[rev-vdW-DF2] ZrMo₂SnS₈ (space group P2, #3): cell volume per atom = 20.2 Å3/atom
[vdW-DF2] PdCd₃ (space group Pm3̄m, #221), -3% [001] uniaxial strain: density of states within about 0.2 eV of the Fermi energy = 0.330 states/eV per atom, mean carrier speed at the Fermi energy = 11.23 10⁵ m/s, strain energy = 1.775 meV atom⁻¹, uniaxial tensile stress (negative in compression) = -0.535 GPa
[PW91] InScO₃ (space group P6₃/mmc, #194): ΔE_f = -2.59 eV/atom
[PBE+rVV10L] AuCuSn2 (space group Pmma) (remark: doubtful: it includes the strain energy of another functional's geometry): ΔE_f = -0.11 eV/atom
[GFN1-xTB (tight binding)] Mo₃TaS₆Se₂ (space group P3m1, #156), (0001) in-plane biaxial strain of -4.5%, no out-of-plane cell relaxation: density of states within about 0.4 eV of the Fermi energy = 0.227 states/eV per atom, strain energy = 45.66 meV atom⁻¹, average in-plane stress (σ_xx + σ_yy)/2 (tensile > 0) = -9.895 GPa
[DFT (PBEsol)] CoPt (space group Pm3̄m, #221): density of states within about 0.2 eV of the Fermi energy = 1.711 states/eV per atom, mean carrier speed at the Fermi energy = 2.299 10⁵ m/s, spin polarization near E_F = -81.76 %, max. atomic spin moment m_s = 1.886 μ_B; vs measured: CoPt (CuAuI type, P4/mmm): ordered moment = 1.6 μB (for Co, ordered)
[DFT (PBE)] Mg₂PBr (space group P3m1, #156) (remark: without LO-TO splitting): top zone-centre optical mode = 323 cm⁻¹
[DFT (PBE)] CaCu5-type LaCo₅ (space group P6/mmm, #191): density of states within about 0.2 eV of the Fermi energy = 1.549 states/eV per atom, spin polarization near E_F = -79.76 %, max. atomic spin moment m_s = 1.483 μ_B; vs measured: ordered moment = 1.76 μB (for Co, 293 K, time-of-flight neutron powder diffraction)
[HSE06@PBE] ordered Mg₀.₅Zn₀.₅Al₂O₄ (space group F4̄3m, #216), at 10 GPa: theoretical bandgap = 6.60 eV
[DFT (PBEsol)] Na₄TeO₅ (space group P1̄, #2): cell volume per atom = 12.3 Å3/atom; vs measured: volume = 11.88 Å³/atom (diffraction)
[DFT (PBEsol)] Sr2ZrTiO6 (space group Fm-3m): density = 5.288 g/cm³, average nearest-neighbor distance ⟨d_NN⟩ = 2.138 Å, cell parameter a = 8.018 Å, ⟨d⟩ from the Sr site to its 12 NNs = 2.835 Å
[HSE06@PBE] Al₂BN₃, sheet: theoretical bandgap = 4.38 eV
[DFT-LDA] Ti2VCu3 (space group P3m1), on the lattice of Ti2TaCu3: average nearest-neighbor distance ⟨d_NN⟩ = 2.631 Å, ⟨d⟩ from the V site to its 12 NNs = 2.705 Å
[MACE-MPA-0 (machine-learned potential)] Ti₄In₂BO (space group P3̄m1, #164): VRH shear modulus G = 55.88 GPa, polycrystalline Young's modulus (Hill) = 146.1 GPa, elastic stiffness coefficient c11 = 178.4 GPa, elastic stiffness coefficient c12 = 90.65 GPa, elastic stiffness coefficient c13 = 91.72 GPa, elastic stiffness coefficient c33 = 247.1 GPa
[CHGNet 0.3.0+D3(BJ) (machine-learned potential)] ordered In₀.₄Ga₀.₄Al₀.₂N (space group C222₁, #20): cell volume per atom = 12.8 Å3/atom
[DFT-LDA] 3C-SiC: energy relative to wurtzite = -3.93 meV atom⁻¹
[PET-OMat-S (machine-learned potential)] Co₂RuSi₆ (space group P3̄m1, #164): compression modulus = 153 GPa
[SevenNet-l3i5 (machine-learned potential)] PbZrO₃ (space group Pm3̄m, #221), at 5 GPa: VRH shear modulus G = 77.96 GPa, polycrystalline Young's modulus (Hill) = 203.5 GPa, elastic stiffness coefficient c11 = 330.4 GPa, elastic stiffness coefficient c12 = 96.08 GPa, elastic stiffness coefficient c44 = 59.03 GPa, Voigt-Reuss-Hill Poisson ratio ν_VRH = 0.305; vs measured: PbZrO3 (cubic perovskite, Pm-3m) at ambient pressure: C11 = 212.3 GPa (single crystal, paraelectric phase, about 151 K above the antiferroelectric transition, Brillouin light scattering), C44 = 62.6 GPa (single crystal, paraelectric phase, close to the antiferroelectric transition temperature, Brillouin light scattering)
[PET-MAD-S 1.6 (machine-learned potential)] BaHgGeSe₄ (space group Ama2, #40), shear strain of +1.8% between the [001] and [010] directions: strain energy = 0.696 meV atom⁻¹, shearing stress = 0.385 GPa
[PBE+SOC] TiTa2V5C4 (space group P3m1): density of states within about 0.4 eV of the Fermi energy = 0.632 states/eV per atom
[PET-OMat-S+D3(BJ) (machine-learned potential)] AsTaCl₈ (space group P2, #3) (remark: without LO-TO splitting): top zone-centre optical mode = 393 cm⁻¹
[HSE06@PBE] BaPbHf₂O₆ (space group P4/mmm, #123): theoretical minimum direct band gap = 4.969 eV
[HSE03] SnMoSe3Te, sheet (remark: doubtful: this k-mesh is coarse for a metal): WF = 5.56 eV
[HSEsol] MoSTe, sheet (remark: doubtful: the step to a band edge, which was taken from another method's bands, may not hold here): theoretical bandgap = 0.29 eV